DFT results

PBE predicts that rhombohedral YLuO3 [R3c] (+1.5% uniaxial strain parallel to [11-20]) has a calculated band-gap energy of 4.5 eV.

PBE gives cubic MnNi2O4 [Fd-3m] (remark: not the ground state; doubtful: the cells may be in different spin or electronic states, so their differences needn't come from the stated change) a cell volume per atom of 10 A^3/atom.

PBE gives monoclinic ordered Sn0.5Si0.5O2 [P21] (+1.5% uniaxial strain parallel to [010]) a cell volume per atom of 17 A^3/atom.

PET-MAD-S 1.6 (machine-learned potential) gives Ta2GaC MAX phase (-1% uniaxial strain parallel to [0001]) a cell volume per atom of 14 A^3/atom.

PBE predicts that monoclinic HfNbW2O8 [C2/m] has a ρ_calc of 8.916 g/cm³, a mean NN distance of 2.019 Å, an a of 9.960 Å, a length of lattice vector b of 5.767 Å, a c of 4.975 Å and a lattice parameter β (conventional cell) of 90.93 degrees.

PBE+U predicts that tetragonal EuCu4Ga2 [I4/mcm] has an E_form of -0.2 eV per atom.

rev-vdW-DF2 gives trigonal CuGe2SnO5 [P3m1] (biaxially strained by +0.5% in the (0001) plane) a total magnetic moment per atom of 0.0 μ_B/atom.

PBEsol gives hexagonal ordered Na0.75Li0.25S [P-6m2] (-3% uniaxial strain parallel to [0001]) a calculated E_g^dir of 1.239 eV.

PBEsol gives wurtzite CdO [P63mc] (remark: doubtful) an elastic stiffness coefficient c44 of 17.88 GPa, a VRH Poisson's ratio of 0.425, a longitudinal wave speed c_L in a polycrystal of 4.359 km/s, a transverse elastic wave velocity in the polycrystal of 1.571 km/s and a Debye temperature from elastic constants of 209.6 K. In experiments on CdO (NaCl structure, Fm-3m), the Debye temperature is 255 K (diffraction, divalent-ion scattering factors, X-ray Debye-Waller factors).

WC predicts that W2MoN3 [Amm2] (+2% biaxial strain in the (001) plane) has a calculated band-gap energy of 0.0 eV.

PET-MAD-S 1.6 (machine-learned potential) predicts that rutile TiO2 [P42/mnm] (biaxially strained by -1.5% in the (001) plane) has a cell volume per atom of 10 A^3/atom. In experiments on unstrained TiO2 (P42/mnm), the volume is 10.40 Å³/atom (diffraction).

PBEsol gives hexagonal Li4Sr [P63/mmc] a density of electronic states g(E) within roughly 0.4 eV on either side of the Fermi level of 0.640 states/eV per atom.